Simulation summary

crystal  symmetry  system  method  remark  result  lab value
ordered Ba₀.₅Sr₀.₅At₂  #164  periodic 1/1 multilayer  r2SCAN+rVV10  -  hole effective mass (harmonic mean over directions) 0.691 m_0  -
A15 W₃Si  #223  -  r²SCAN  -  DOS within ~0.4 eV of EF 0.415 states/eV per atom  -
LaPt₄  #139  -  r²SCAN  -  enthalpy of formation -0.58 eV/atom  -
ordered PbSn₂S₂Te₀.₅Se₀.₅  #8  periodic 2/2 multilayer  r²SCAN  -  atomic volume 29.8 Å3/atom  -
Hf2Zr2MnFe3  P4mm  2 + 2 superlattice  GGA-PBEsol  doubtful  maximum local spin moment 0.250 Bohr magnetons  -
AlB2-type magnesium diboride  -  -  OFR2  -  theoretical E_gap 0.00 eV  band gap = 0 eV (a metal, no gap)
Ta2SnMoS6Se2  Pm  1 + 1 superlattice  r2SCAN+rVV10  -  density ρ 6.115 g/cm3; average distance from each atom to its closest neighbor 2.480 Å; a-axis lattice constant 5.929 Å; lattice parameter b 3.406 Å; c lattice constant 12.46 Å; lattice angle β of the conventional cell 90.42 deg  -
CuNiO₂  #47  periodic 3/3 multilayer  GGA-PBEsol  -  theoretical E_gap 0.00 eV  CuNiO2 (phase not stated): band gap = 2.4 eV (sol-gel film on p-Si)
ordered Zr₀.₅Ti₀.₅MnCo  #115  periodic 2/2 multilayer  GGA-PBEsol  -  DOS within ~0.4 eV of EF 1.297 states/eV per atom; spin polarisation in the vicinity of the Fermi level -6.44 %; arithmetic mean of the Voigt and Reuss shear moduli 68.11 GPa; Young's modulus (Voigt–Reuss–Hill average) 182.9 GPa; maximum local spin moment 0.906 Bohr magnetons; ν_VRH 0.343  -
GeIBr  #156  periodic 1/1 multilayer  r2SCAN+rVV10  -  atomic volume 32.2 Å3/atom  -
KSbSTe  P21/m  -  r²SCAN  doubtful  hole effective mass (harmonic mean over directions) 0.779 m_0  -
Ca₆S₅  #12  -  PET-OMAD-S (machine-learned potential)  -  arithmetic mean of the Voigt and Reuss shear moduli 35.90 GPa; Young's modulus (Voigt–Reuss–Hill average) 87.18 GPa; ν_VRH 0.214; polycrystalline longitudinal elastic wave velocity vl 6.248 km s⁻¹; transverse wave speed cT in a polycrystalline solid 3.769 km s⁻¹; θD from elastic constants 430.5 K  -
TiAu2  P6/mmm  -  HSE  doubtful: it includes the strain energy of another functional's geometry  enthalpy of formation -0.26 eV/atom  -
ruthenium dinitride  #58  -  r²SCAN  doubtful  enthalpy of formation 0.26 eV/atom  -
HfZrNi2Au2Al2  P-3m1  2 + 2 superlattice  PET-OMat-S (machine-learned potential)  -  atomic volume 16.6 Å3/atom  -
ZrTaNbMoS₈  #6  periodic 2/2 multilayer  r2SCAN+D3(BJ)  -  enthalpy of formation -1.26 eV/atom  -